Simulation summary

## LaZn in Pm-3m
DFT (PBEsol) results
remark: without LO-TO splitting
highest Γ-point phonon frequency: 121 cm-1

## Hf2SnSiO8 in I-4m2, +1.5% biaxial strain in the (100) plane
r2SCAN+D3(BJ)-ATM results
volume: 12.1 Å3/atom

## Ag4PdNiSn2 in Pm, +2% biaxial strain in the (001) plane
DFT (PBEsol) results
longest Sn–neighbour distance in the first coordination sphere: 3.133 angstrom
perpendicular strain ε_⊥ along the (001) normal: -2.310 %

## molybdenum in Im-3m
revPBE+SOC results
computed energy gap: 0.00 eV
lab value: band gap 0 eV (a metal, no gap)

## carbon in Fd-3m, +0.75% biaxial strain in the (111) plane
PET-OMat-S+D3(BJ) (machine-learned potential) results
total energy per atom referenced to zero strain: 2.362 meV per atom
average in-plane stress (σ_xx + σ_yy)/2 (tensile > 0): 8.868 GPa

## HfN in F-43m, -1.2% biaxial strain in the (001) plane
DFT (PBE) results
volume: 14.4 Å3/atom
lab value: unstrained HfN (Fm-3m): volume 11.53 Å³/atom (diffraction)

## SnSi3Ge4 in P-43m
CHGNet 0.3.0 (machine-learned potential) results
volume: 23.8 Å3/atom

## Cd2Hg2S3Se in P3m1
DFT-LDA results
remark: without LO-TO splitting
highest Γ-point phonon frequency: 308 cm-1

## CuInSSe in R3m
DFT (PBEsol) results
volume: 18.4 Å3/atom

## VNbS4, sheet, +2% biaxial strain in its plane
DFT (PBEsol) results
magnetic moment: 0.16 μB/atom

## Ca2ZrTiO6 in Fm-3m
HSE06 hybrid DFT results
computed energy gap: 4.06 eV

## Al2PAs in R3m
HSE06 hybrid DFT results
computed energy gap: 2.04 eV

## rock salt SmO, at 3 GPa
DFT (PBE) results
magnetic moment: 2.93 μB/atom

## CaCu2Si2 in I4/mmm, at 6 GPa
DFT-LDA results
remark: without LO-TO splitting
highest Γ-point phonon frequency: 458 cm-1

## Ba3P4 in Fdd2
r2SCAN meta-GGA results
ΔE_f: -1.17 eV per atom

## Zr4S2Se3Te3 in P3m1
HSE06 hybrid DFT results
computed energy gap: 0.21 eV

## InGaPBi in R3m
PBE+D3(BJ) results
mean density of states in a window of roughly ±0.2 eV centred on E_F: 0.054 states/eV per atom

## Mn5S8 in C2/m
DFT (PBEsol) results
mean density of states in a window of roughly ±0.4 eV centred on E_F: 0.666 states/eV per atom
spin polarization around the Fermi energy: 1.25 %
largest local magnetic moment (spin contribution): 2.067 μ_B

## CuAu-I-type MnPd
DFT (PBE) results
remark: not the ground state
mean magnitude of the group velocity on the Fermi surface: 5.893 10⁵ m/s
spin polarization around the Fermi energy: -37.96 %
largest local magnetic moment (spin contribution): 3.950 μ_B
intraband plasma frequency ω_p (isotropic average): 5.988 eV
ħω_p,ab: 5.378 eV
Drude plasma energy ħω_p along the c axis: 7.050 eV
lab value: MnPd (CuAuI type, P4/mmm): ordered moment 4.4 μB (for Mn, 298 K, neutron diffraction)

## Ga2CS in R3m, +2% uniaxial strain along [0001]
DFT (PBE) results
remark: doubtful
ε(0): 12.7

## K4ZrCO6 in C2, on the lattice of K4TiCO6
r2SCAN meta-GGA results
computed energy gap: 3.95 eV

## HfSiC2 in P3m1
DFT (PBE) results
lattice constant a: 3.332 angstrom
c-axis lattice parameter: 11.04 angstrom
calculated density: 7.214 g/cm^3
average nearest-neighbor distance: 1.984 angstrom
minimum first-shell coordination distance d_min of C: 1.859 angstrom
longest C–neighbour distance in the first coordination sphere: 2.235 angstrom

## CdPSe3 in R-3, +1% biaxial strain in the (0001) plane
HSE06@PBE results
computed E_g^dir: 2.241 eV

## Sr2ZrSnO6 in C2/m, -0.75% biaxial strain in the (001) plane
DFT (PBE) results
remark: doubtful
reciprocal of the direction-averaged inverse hole effective mass: 2.165 m₀

## ZrGeO4 in Cmmm, at 6 GPa
DFT (PBEsol) results
longest Zr–neighbour distance in the first coordination sphere: 2.089 angstrom
dilatation ΔV/V: -2.574 %

## Sc2GaBi3 in P-6m2, -2.25% biaxial strain in the (11-20) plane
r2SCAN meta-GGA results
mean density of states in a window of roughly ±0.2 eV centred on E_F: 0.504 states/eV per atom

## Ga3AlPAs3 in Cm, +2.4% biaxial strain in the (010) plane
GW (G₀W₀@PBE) results
computed energy gap: 1.38 eV

## Sn5SbAs6 in Cm, -0.5% biaxial strain in the (100) plane
DFT (PBE) results
lattice constant a: 7.323 angstrom
b-axis length: 11.99 angstrom
c-axis lattice parameter: 7.830 angstrom
calculated density: 6.189 g/cm^3
average nearest-neighbor distance: 2.708 angstrom
minimum first-shell coordination distance d_min of Sb: 2.691 angstrom

## Ni2Cu3 in C2/m, -1% uniaxial strain along [100]
r2SCAN meta-GGA results
lattice constant a: 8.205 angstrom
b-axis length: 2.495 angstrom
c-axis lattice parameter: 6.112 angstrom
calculated density: 9.345 g/cm^3
average nearest-neighbor distance: 2.454 angstrom
minimum first-shell coordination distance d_min of Ni: 2.454 angstrom

## Cs2Pb2Cl3Br3 in Pmmm
DFT (PBEsol) results
average electron effective mass: 0.19 m₀

## TaNbO5 in Pm, -1.5% uniaxial strain along [001]
MACE-MPA-0 (machine-learned potential) results
volume: 14.3 Å3/atom

## indium monosulfide in C2/m, +3% biaxial strain in the (010) plane
DFT-LDA results
wavenumber of the lowest-lying optical phonon at the Brillouin zone centre (negative if imaginary): 58.50 cm-1